Calculated properties

According to r²SCAN+rVV10, TlAg<sub>2</sub>ICl<sub>6</sub> in No. 1 has an energy above hull of 32 meV/atom, a cohesive energy of 2.47 eV/atom, a density of 4.76 g/cm³ and a formation energy with spin-orbit coupling of -0.661 eV/atom.
According to r2SCAN, BaNb<sub>2</sub>As<sub>2</sub> in No. 139 has a theoretical band gap of 0.00 eV.
At the r2SCAN level, Zn<sub>2</sub>Ti<sub>3</sub>O<sub>8</sub> in No. 12 shows a mean Bader charge (Zn) of 1.38 e, a mean Bader charge (Ti) of 2.33 e and a mean Bader charge (O) of -1.22 e.
At the r2SCAN level, CoNiCu in No. 129 shows a states at the Fermi level per eV per atom of its element (Co 3d) of 0.72, a states at the Fermi level per eV per atom of its element (Ni 3d) of 0.72 and a states at the Fermi level per eV per atom of its element (Cu 3d) of 0.15.
According to r2SCAN, LaCoRhSn<sub>2</sub> in No. 129 has a states at Fermi level with spin-orbit coupling of 0.52 per eV per atom.
According to r2SCAN, Ag<sub>2</sub>TcF<sub>6</sub> in No. 136 has a formation energy of -1.92 eV per atom.
At the r2SCAN level, Ca<sub>2</sub>Ta<sub>2</sub>O<sub>7</sub> in No. 36 shows a volume of 13.1 Å³ per atom. In the lab, Ca2Ta2O7 (Fd-3m) shows a volume of 12.67 Å³/atom (diffraction).
According to r²SCAN+U, Ni<sub>2</sub>Mn<sub>3</sub>V(PO<sub>4</sub>)<sub>6</sub> in No. 1 has a mean Bader charge (Ni) of 1.46 e, a mean Bader charge (Mn) of 2.04 e, a mean Bader charge (V) of 2.32 e, a mean Bader charge (P) of 3.90 e and a mean Bader charge (O) of -1.45 e.
According to r2SCAN, Hf<sub>2</sub>Fe in No. 227 has an elastic constant (C11) of 194 GPa, an elastic constant (C12) of 86.6 GPa and an elastic constant (C44) of 54.6 GPa.
At the r2SCAN level, Li<sub>4</sub>AlTcO<sub>6</sub> in No. 5 shows a field gradient Vzz (Al) of 0.79 ×10²¹ V/m², a field gradient's asymmetry (Al) of 0.35, a quadrupole coupling size (Al) of 2.80 MHz, a highest NQR line (Al) of 0.820 MHz, a field gradient Vzz (Tc) of -11.0 ×10²¹ V/m² and a field gradient's asymmetry (Tc) of 0.45.
At the r2SCAN level, Ba<sub>2</sub>Au<sub>4</sub>Ga<sub>3</sub>Si in No. 115 shows a states at the Fermi level per eV per atom of its element (Ba 5d) of 0.67, a states at the Fermi level per eV per atom of its element (Au 5d) of 0.13, a states at the Fermi level per eV per atom of its element (Ga 4s) of 0.080, a states at the Fermi level per eV per atom of its element (Ga 4p) of 0.80 and a states at the Fermi level per eV per atom of its element (Si 3p) of 0.48.
According to r2SCAN, Y<sub>3</sub>IrO<sub>6</sub> in No. 148 has a mean Bader charge (Y) of 2.21 e, a mean Bader charge (Ir) of 1.33 e and a mean Bader charge (O) of -1.33 e.
According to r2SCAN, YCu<sub>2</sub>PuO<sub>2</sub>S<sub>2</sub> in No. 99 has a site moments (Pu) of 4.30 μB.
At the r2SCAN level, Ni<sub>3</sub>Rh<sub>2</sub> in No. 139 shows a nearest neighbours (Ni–Ni) of 2.49 Å and a nearest neighbours (Ni–Rh) of 2.57 Å.
According to r2SCAN, Fe<sub>4</sub>SnAs<sub>12</sub> in No. 204 has a band centre from the Fermi level (filled shells, As 4s) of -10.97 eV, an electrons per atom (filled shells, As 4p) of 3.4 and a band centre from the Fermi level (filled shells, As 4p) of -3.56 eV.
According to r2SCAN, Ac<sub>2</sub>Al<sub>3</sub>Si in No. 25 has a field gradient Vzz (Si) of -1.14 ×10²¹ V/m² and a field gradient's asymmetry (Si) of 0.83.
According to r2SCAN, Sr4OCl6 in P63mc has a r2SCAN gap without the coupling of 5.42 eV.
According to r²SCAN+rVV10, RbRaBi in No. 194 has a field gradient Vzz (Bi) of -3.34 ×10²¹ V/m², a field gradient's asymmetry (Bi) of 0.00, a quadrupole coupling size (Bi) of 34.1 MHz and a highest NQR line (Bi) of 5.68 MHz.
According to r²SCAN+rVV10, YPTeSe<sub>3</sub> in No. 2 has an energy above hull of 74 meV/atom, a cohesive energy of 3.97 eV/atom, a density of 4.86 g/cm³ and a formation energy with spin-orbit coupling of -0.886 eV/atom.
At the r2SCAN level, EuPdIn2 in Cmcm shows a mean Bader basin volume (Eu) of 21.0 Å³, a mean Bader basin volume (Pd) of 23.4 Å³ and a mean Bader basin volume (In) of 24.9 Å³.
At the r²SCAN+rVV10 level, Cs<sub>4</sub>MnAs<sub>2</sub>S<sub>8</sub> in No. 2 shows a theoretical band gap of 1.83 eV.
According to r²SCAN+rVV10, SrGeSe<sub>3</sub> in No. 14 has an electron mass (normal to the bc plane) of 0.054 m_e, an electron mass (along b) of 0.67 m_e and an electron mass (along c) of 0.85 m_e.
At the r2SCAN level, Sc<sub>6</sub>Al<sub>2</sub>N in No. 225 shows a states at the Fermi level per eV per atom of its element (Sc 3d) of 1.14, a states at the Fermi level per eV per atom of its element (Al 3p) of 0.20 and a states at the Fermi level per eV per atom of its element (N 2p) of 0.12.
At the r2SCAN level, Zr3Zn11 in Immm shows a bulk modulus of 113 GPa.